{"compound": "ZrTiN2", "space_group": "C2", "method": "SevenNet-0 (machine-learned potential)", "volume [Å³/atom]": 11.0}
{"compound": "InBi", "space_group": "P4/nmm", "system": "-2.4% biaxial strain in the (100) plane", "experiment": "unstrained InBi (P4/nmm): volume 29.88 Å³/atom (diffraction)", "method": "PET-OMat-S (machine-learned potential)", "volume [Å³/atom]": 30.9}